Simulation summary

- Mn3CoFe6Ni6 intermetallic (I4mm), uniaxial [001] strain of +1.5%: MACE-MPA-0 (machine-learned potential) energy difference ΔE with respect to the unstrained lattice 1.122 meV/atom, σ (uniaxial, tension positive) 2.105 GPa
- ilmenite-type MgGeO3 (R-3): mBJ me* 0.43 mₑ
- ordered Cd0.4Hg0.6Se (I-4m2): DFT-PBEsol cell volume per atom 28.7 Å^3/atom
- InGaP2 (P3m1), -1.5% biaxial strain in the (0001) plane: DFT-r2SCAN me* 0.18 mₑ; vs lab value: InGaP2 (alloy, F-43m): electron mass = 0.092 m_e (film, optically detected cyclotron resonance)
- Al4InGaP4As2 (Cm), +4.5% [001] uniaxial strain, lateral dimensions fixed: DFT-PBEsol directional harmonic mean hole mass ⟨1/mh*⟩⁻¹ 0.220 mₑ, energy difference ΔE with respect to the unstrained lattice 18.37 meV/atom, σ (uniaxial, tension positive) 5.837 GPa
- WNi2 (C2/m): DFT-r2SCAN density 13.69 g/cm³, average distance from each atom to its closest neighbor 2.523 angstrom, a-axis length 8.335 angstrom, b lattice parameter 3.493 angstrom, c 5.322 angstrom, β angle of the conventional unit cell 109.4 °
- barium titanium oxide (BaTi4O9) (Pmmn): CHGNet 0.3.0 (machine-learned potential) cell volume per atom 12.8 Å^3/atom
- Zr3S2Se2Te2 (P-3m1), biaxial ε∥ = +2%, (0001) plane: rev-vdW-DF2 density of states within about 0.2 eV of the Fermi energy 0.198 states/eV per atom, energy difference ΔE with respect to the unstrained lattice 7.527 meV/atom, mean in-plane stress σ∥ (positive = tensile) 2.229 GPa